Calculated properties

Crystal  Symmetry  Case  Functional  Result  observed
iridium containing trace indium at 300 °C  -  -  Ours   (LDA)  solute–vacancy binding energy 0.289 eV; activation energy for vacancy–solute exchange 0.771 eV; relaxation volume of the solute 4.22 Å3; log₁₀[D_solute/(cm² s⁻¹)] -37.20  -
Zr5Au2O  I4/mmm  -  a learned potential, which relaxed it where DFT didn't  volume after relaxation with a machine-learning potential only 18.27 Å3/atom; formation energy ΔEf predicted by a machine-learned interatomic potential (MLIP) for its own relaxed structure -1.042 eV per atom; MLIP E_hull (MLIP-relaxed structure) 33 meV atom⁻¹  -
GeMe3(N1CCCC1), 250 °C  -  -  Ours   (PBE-D3)  ETS on oxide 0.00 eV; reaction energy on oxide -0.49 eV; log10 selectivity towards oxide 7.75; log10 of the fractional coverage of the slower surface -7.26  -
trigonal PbMgZn3Cl12  P312, #149  -  rev-vdW-DF2  total magnetic moment per atom 0.00 μB per atom  -
hexagonal La2Os2Cl  P-6m2, #187  -  DFT (r2SCAN)  ΔEf -0.90 eV per atom  -
orthorhombic LaAu  Pnma, #62  -  DFT (PBE)  ΔEf -0.83 eV per atom  -
potassium-doped SnSe with a dopant concentration of 10^18.5 cm⁻³, grown at 360 °C and anion share 1  -  -  VASP (PBEsol with hybrid band edges)  base-10 logarithm of the hole concentration per cm³ 18.61; log10 of the compensating charge concentration in cm⁻³ 12.25; log₁₀ solid solubility (cm⁻³) 18.74; supersaturation (μ − μ_sat) -0.0506 eV  -
triclinic Cs5Mo4O13(OH)3  P1, #1  -  DFT (r2SCAN)  average volume per atom 21.2 Å3/atom  -
(001) surface of Sn-containing Si at +3.65% strain and a relative Sb chemical potential of −0.44 eV  -  -  Ours   (LDA)  E_surf 0.864 J/m²; surface-clearing potential -0.960 eV; mean surface stress 0.411 N/m; distance to the nearest boundary in the phase diagram 0.47 eV; ΔE_seg -0.289 eV  -
cubic Li3Pd(110) surface  Fm-3m, #225  -  DFT (r2SCAN)  surface energy 0.70 J/m²  -
Ca6ZrO8  Fm-3m  -  DFT (r2SCAN)  total magnetic moment per atom 0.00 μB per atom  -
SiO2: α-quartz with 1 N and 1 O added, structure b69cdb  -  -  Ours   (PBEsol)  energy change from the start -4.02 eV  -
BOF  Pmn21  (010) surface  r2SCAN+D4  surface energy 0.11 J/m²  -
InAlTeO6  P312  -  DFT-LDA  crystal density 6.25 g cm⁻³  -
tetragonal ZrAsS(111) surface  P4/nmm, #129  -  r2SCAN+rVV10  surface energy 0.68 J/m²  -
delafossite CuAlO2  R-3m, #166  -  DFT (r2SCAN)  clamped-ion permittivity ε∞ computed with the r2SCAN functional 5.27  electronic permittivity 3.6 (single crystal, along c, refractive index from interference fringes)
NpPt  Cmcm  -  DFT (r2SCAN)  total magnetic moment per atom 0.00 μB per atom  -
orthorhombic HfZr2Ir3Sb3  Imm2, #44  -  hybrid DFT (HSE06)  calculated direct band gap 2.25 eV  -
tetragonal PtPb2  I4/mcm, #140  -  DFT (r2SCAN)  ΔEf -0.17 eV per atom  -
orthorhombic NaAuSn(210) surface  Pnma, #62  -  DFT (r2SCAN)  surface energy 0.54 J/m²  -
triclinic Tl8Si3Te3S7  P1, #1  -  r2SCAN+rVV10  average volume per atom 29.7 Å3/atom  -
B1 YN(100) surface  -  -  r2SCAN+rVV10  surface energy 1.33 J/m²  -
antiperovskite La3InN  Pm-3m  -  r2SCAN+rVV10  surface energy of the most stable facet and termination 0.86 J/m²; electron work function for the energetically most favorable surface orientation and termination 2.95 eV  -
orthorhombic LiBa2CaBiI4  Cmc21, #36  -  DFT (r2SCAN)  average volume per atom 38.8 Å3/atom  -
magnesium-doped GaN with a dopant concentration of 10^15.5 cm⁻³, grown at 1150 °C and anion share 0.8  -  -  VASP (PBEsol)  thermal ionisation energy of the acceptor 0.218 eV  -
hexagonal AcRh3B2  P6/mmm, #191  -  DFT (r2SCAN)  average volume per atom 14.2 Å3/atom  -
tetragonal UWO6  P4, #75  -  r2SCAN+D4  ΔEf -2.76 eV per atom  -
stillwellite-type CaBPO5  -  -  DFT (r2SCAN)  average volume per atom 10.6 Å3/atom  volume 10.65 Å³/atom (diffraction)
trigonal LaZrOs4  P-3m1, #164  -  DFT (PBE)  average volume per atom 18.1 Å3/atom  -
CdTe doped to 10^18.35 cm⁻³ with arsenic and grown at 950 °C in 10^0 bar of hydrogen with the anion chemical potential a fraction 0.42 of the way from the anion-poor to the anion-rich limit  -  -  VASP (PBEsol)  base-10 logarithm of the hole concentration per cm³ 18.21; log10 of the compensating charge concentration in cm⁻³ 15.62; log₁₀ solid solubility (cm⁻³) 19.56; supersaturation (μ − μ_sat) -0.451 eV  -
pyrochlore Cd2Nb2O7  -  -  DFT (r2SCAN)  crystal density 6.19 g cm⁻³; energy relative to the most stable decomposition products 13 meV atom⁻¹; E_coh 5.52 eV per atom  density 6.28 g/cm³ (cubic, 298 K)
Rh3Te8  P2/m  -  DFT (PBEsol)  crystal density 8.08 g cm⁻³; DOS at EF 0.51 per eV per atom  -